First-principles data

Within MACE-MPA-0 (machine-learned potential), Au2CuIn intermetallic (Pmmm, #47) is found to have an elastic-constant Debye temperature T_D of 145.8 K. Within DFT (PBEsol), ErAu intermetallic (Cmcm, #63) is found to have an electronic density of states near the Fermi level (within about 0.4 eV) of 2.928 states/eV per atom, a spin polarisation of the electronic states near the Fermi level of -80.93 % and a max. atomic spin moment m_s of 2.489 μB. Within HSE06 hybrid DFT, PbCdSeTe (R3m, #160) is found to have a calculated band gap of 0.6 eV. HfCoNi intermetallic (Imma, #74) (1 + 1 superlattice) was studied in PET-OMat-S (machine-learned potential), where its heat of formation equals -0.4 eV atom⁻¹. Within DFT (PBE), a 2D slab of germanium carbide (two layers, parallel, C over a hollow) (remark: doubtful) is found to have a CBM depth below vacuum of 3.2 eV. Within PBE+D3(BJ), a 2D slab of ordered In0.5Ga0.5Te (two layers, turned 180°, Te over Te) is found to have an interlayer binding energy of the bilayer of 0.183 J m-2. Within DFT (PBEsol), NaLaTi2O6 (P4/mmm) is found to have a cell volume per atom of 12 Å^3/atom. ordered W0.5Mo0.5PSb (Cm, #8) was studied in LDA+SOC, where its electronic density of states near the Fermi level (within about 0.4 eV) equals 0.461 states/eV per atom. Within PET-OMat-S (machine-learned potential), a 2D slab of WSeTe (remark: doubtful: it includes the strain energy of another functional's geometry) is found to have a heat of formation of -0.3 eV atom⁻¹. Within EAM (force field), Co2Ni2CuPd (P3m1) (2 + 2 superlattice) is found to have a cell volume per atom of 12 Å^3/atom. Nb2MoWS2Se6 (Pmm2) (1 + 1 superlattice) was studied in DFT-LDA (remark: doubtful: it includes the strain energy of another functional's geometry), where its heat of formation equals -0.9 eV atom⁻¹. Cs2AgAuO2 (Amm2) (2 + 2 superlattice) was studied in DFT (PBEsol), where its m_h* (harmonic average over directions) equals 0.559 m0. A 2D slab of bismuth sulfide (two layers, parallel, S over Bi) was studied in PBE+D3(BJ), where its lattice constant a equals 4.000 angstrom, its average nearest-neighbor distance equals 2.775 angstrom, its height difference Δz between the highest and lowest atoms equals 16.03 angstrom and its distance between the centres of the two layers equals 9.400 angstrom. Within DFT (PBE), Li4GaBSb2 (R-3m) (1 + 1 superlattice) is found to have an electronic density of states near the Fermi level (within about 0.4 eV) of 0.192 states/eV per atom, an arithmetic mean of the Voigt and Reuss shear moduli of 22.75 GPa, an aggregate Young's modulus Y (VRH) of 56.34 GPa, an isotropic Poisson ratio (VRH) of 0.238, a speed of sound (longitudinal, polycrystalline) of 3.960 km s⁻¹ and a S-wave velocity of the polycrystalline material of 2.321 km s⁻¹. Within PET-MAD-S 1.6 (machine-learned potential), TiSnSi2Ge4 (P222_1, #17) (2 + 2 superlattice) is found to have a cell volume per atom of 24 Å^3/atom. Ta2TiCN2 (Pm, #6) was studied in r2SCAN meta-GGA, where its average distance between Ta and its 3 nearest neighbours equals 2.105 angstrom. A 2D slab of GeBiSbTe4 (two layers, parallel, Te over Ge) was studied in DFT-LDA (remark: doubtful), where its CBM depth below vacuum equals 5.4 eV. Within MACE-MPA-0 (machine-learned potential), ordered SrZr0.5Ti0.5O3 (Pmm2, #25) is found to have a heat of formation of -3.3 eV atom⁻¹. Within SevenNet-0+D3(BJ) (machine-learned potential), ordered W0.5Mo0.5SeS (P-6m2, #187) (2 + 2 superlattice) is found to have an elastic modulus C44 of 9.63 GPa, an ω_max(Γ) of the simulation cell of 431.5 1/cm and an isotropic Poisson ratio (VRH) of 0.332. ordered Cs0.5K0.5AlF4 (P-4m2, #115) (1 + 1 superlattice) was studied in rSCAN, where its m_h* (harmonic average over directions) equals 4.641 m0. Within DFT (PBEsol), CuPt-ordered In0.5Al0.5P (R3m, #160) is found to have a lattice constant a of 4.010 angstrom, a c-axis lattice parameter of 19.66 angstrom, a mass per unit volume of 3.708 g/cm^3, an average nearest-neighbor distance of 2.408 angstrom and an average distance between In and its 4 nearest neighbours of 2.511 angstrom. Within DFT (PBEsol), ordered Al2Sb0.5As0.5Bi (P-4m2, #115) (2 + 2 superlattice) is found to have a heat of formation of 0.0 eV atom⁻¹. Ti2AlSb (titanium aluminum antimonide) (Pmmm, #47) was studied in DFT (PBE), where its heat of formation equals -0.3 eV atom⁻¹. MnNi3Zn4 intermetallic (P4/mmm, #123) was studied in r2SCAN meta-GGA (remark: doubtful: it includes the strain energy of another functional's geometry), where its heat of formation equals -0.2 eV atom⁻¹. Within HSE06@PBE, ordered In0.5Al0.25Ga0.25N (Pm, #6) (2 + 2 superlattice) is found to have a calculated band gap of 1.9 eV. Within rVV10, a 2D slab of indium monosulfide is found to have a calculated smallest direct gap of 1.651 eV. A 2D slab of PbTl2GeTe2 (two layers, parallel, Te over Tl) was studied in optB88-vdW, where its work function equals 5.2 eV. Within r²SCAN+rVV10, a 2D slab of iron(II) bromide (two layers, parallel, Br over Fe) is found to have an electronic density of states near the Fermi level (within about 0.2 eV) of 0.838 states/eV per atom, a spin polarisation of the electronic states near the Fermi level of -100 %, a max. atomic spin moment m_s of 3.579 μB and an interlayer binding energy of the bilayer of 0.208 J m-2. Within BLYP+D3(BJ), InAlAsBi (Pmm2, #25) is found to have a heat of formation of -0.1 eV atom⁻¹. ordered Sn0.25Ge0.75 (Pmn2_1, #31) was studied in DFT (PBEsol), where its cell volume per atom equals 26 Å^3/atom. Within vdW-DF-C09, trigonal lithium niobate is found to have a cell volume per atom of 11 Å^3/atom. Experimentally, it has a volume of 10.62 Å³/atom (300 K, diffraction). WTiO4 (tungsten titanium oxide) (Cmmm, #65) was studied in DFT (PBE), where its electronic density of states near the Fermi level (within about 0.4 eV) equals 0.568 states/eV per atom.